Computed values

At the r2SCAN+SOC level, NbTa₂W₃ (space group P4/mmm) shows a formation energy per atom of -0.07 eV per atom.

At the GGA-PBEsol level, Au₂Mg₂Y (space group I4/mmm) shows an orientationally averaged unscreened plasma frequency of 5.870 eV, an in-plane Drude plasma frequency of 5.946 eV, a c-axis unscreened plasma energy of 5.716 eV, a direction-averaged ρλ of 10.84 10⁻¹⁶ Ω m², a resistivity–mean free path product in the basal plane of 10.47 10⁻¹⁶ Ω m² and a ρ × λ parallel to the c axis of 11.64 10⁻¹⁶ Ω m².

According to GGA-PBEsol, MgRhZr₂ (space group P4mm) (at 6 GPa) has a lowest optical-branch frequency at the BZ center (negative for an imaginary mode) of 136.9 cm-1.

According to MACE-MPA-0 (machine-learned potential), CuGa₃Sc₂ (space group P3m1) (remark: without LO-TO splitting) has a top zone-centre optical mode of 234 cm-1.

At the r²SCAN level, IrPtSi₂ (space group Pmc2₁) shows a ρ_calc of 12.58 g/cm^3, an average nearest-neighbour interatomic distance of 2.402 Å, an a of 3.545 Å, a lattice constant b of 6.047 Å, a cell length c of 5.460 Å and an average Ir-site bond length (10 nearest neighbors) of 2.636 Å.

At the r²SCAN level, BCIn₂Ir₂Ni₄ (space group I4/mmm) shows a ρ_calc of 11.56 g/cm^3, an average nearest-neighbour interatomic distance of 2.123 Å, an a of 5.569 Å, a cell length c of 8.071 Å, a mean bond length at the B site for 6-fold coordination of 2.016 Å and a mean bond length at the C site for 6-fold coordination of 1.955 Å.

At the GGA-PBEsol level, CaCuF₆ (space group R3̄) shows a magnetization M of 0.12 μ_B/atom.

According to GGA-PBEsol, BaLi₂Se₂SnTe₂ (space group Fmm2) (in the Li₂SrSnTe₂Se₂ lattice) has a lowest optical-branch frequency at the BZ center (negative for an imaginary mode) of 47.18 cm-1.

According to HSE, BaCoIrO₆ (space group P312) has a calculated bandgap of 1.07 eV.

According to optPBE-vdW, CuO₂Sr (space group Cmcm) (-3% (010) biaxial strain, out-of-plane dimension fixed) (remark: doubtful: a missing or small moment may come from starting with too little spin, or none) has a DOS within ~0.2 eV of EF of 0.181 states/eV per atom.

According to HSE12s, CrMo₂O₆V (space group R3) (at 6 GPa) has a calculated bandgap of 0.00 eV.

According to r2SCAN+SOC, Cl₅Cs₄Tl (space group I4) (+2.4% axial strain in the [100] direction) has an energy relative to the unstrained structure of 1.362 meV/atom and a uniaxial stress σ (positive in tension) of 0.446 GPa.

At the optB88-vdW level, Al₃N₅Sc₂ (space group Imm2) (remark: doubtful: it includes the strain energy of another functional's geometry) shows a formation energy per atom of -1.68 eV per atom.

According to LAK, As₃B₇P₂Sb₂ (space group R3m) (remark: doubtful: it includes the strain energy of another functional's geometry) has a formation energy per atom of 0.04 eV per atom.

According to HISS, CaClI (space group C2/m) (+3% [001] uniaxial strain, lateral dimensions fixed) has a calculated minimum vertical band gap of 5.798 eV.

According to DFT-LDA, CaNNiP (space group P4/nmm) has a formation energy per atom of -1.33 eV per atom.

According to rVV10, GaIn₃S₂Se₂ (space group R3m) (+1% (0001) biaxial strain) has a volume of 28.0 A^3/atom.

At the r²SCAN level, GaMoY (space group P4/nmm) shows a magnetization M of 0.22 μ_B/atom.

According to GGA-PBEsol, CrMnS₆Ta (space group Cm) has a magnetization M of 0.65 μ_B/atom.

According to r²SCAN, Ta3Ir6CuAu2 (space group Immm) has a mean bond length at the Au site for 12-fold coordination of 2.807 Å.

At the PBEsol+SOC level, Cr₂Se₃ (space group R3̄c) shows a magnetization M of 1.20 μ_B/atom.

At the PET-OMAD-S (machine-learned potential) level, RuTa₃W₄ (space group Pmm2) shows a formation energy per atom of 0.09 eV per atom.

At the rVV10 level, S₅SeV₃ (space group P3m1) (remark: without LO-TO splitting) shows a top zone-centre optical mode of 401 cm-1.

When unstrained InP (zinc blende, F-43m) is measured, the highest zone-centre phonon is 305 cm⁻¹ (single crystal, 300 K, Raman scattering). At the Vashishta (force field) level, zinc-blende InP (space group F-43m) (+2% biaxial strain in the (110) plane, other dimensions held) (remark: without LO-TO splitting) shows a top zone-centre optical mode of 293 cm-1.

According to HSE, Cd₄PdSr (space group P6̄m2) has a volume of 24.0 A^3/atom.

According to HSE, Be₃Hg₅S₆Se₂ (space group P3m1) has a calculated bandgap of 0.33 eV.

At the SevenNet-0 (machine-learned potential) level, Ca₂LaO₂ (space group R3̄m) (remark: doubtful: it includes the strain energy of another functional's geometry) shows a formation energy per atom of -2.24 eV per atom.

At the optB88-vdW level, AgHSZn (space group R3̄m) (in the NaZnSH lattice) shows a calculated minimum vertical band gap of 1.713 eV.

At the GGA-PBEsol level, GeSi (space group R3̄m) shows a lowest optical-branch frequency at the BZ center (negative for an imaginary mode) of 81.40 cm-1, a directionally averaged lattice thermal conductivity κL at 300 K of 51.95 W/(m·K), a lattice thermal conductivity perpendicular to the c axis at 300 K of 54.90 W/(m·K), a lattice thermal conductivity in the c direction at 300 K of 46.03 W/(m·K) and an isotropic average of the lattice thermal conductivity tensor at 300 K in the absence of isotopic disorder of 58.09 W/(m·K).

According to HSE, AsBi₂Nb₂Ta (space group Imm2) has a calculated bandgap of 0.00 eV.

According to r²SCAN, HfTi₃Zn₂ (space group P3̄m1) (remark: doubtful) has a magnetization M of 0.65 μ_B/atom.

At the LDA (VWN) level, C₂CrNb (space group P4/mmm) (remark: doubtful: it includes the strain energy of another functional's geometry) shows a ΔE_mix vs. Fm3̄m NbC and Fm3̄m CrC of 150.1 meV/atom.